Computed values

Compound & Symmetry & Method & Average volume per atom [Å^3/atom] & measured \\
\hline
monoclinic KYbSiS$_{4}$ & P2$_{1}$ & DFT-PBE & 25.6 & volume = 24.10 Å³/atom (298 K, diffraction) \\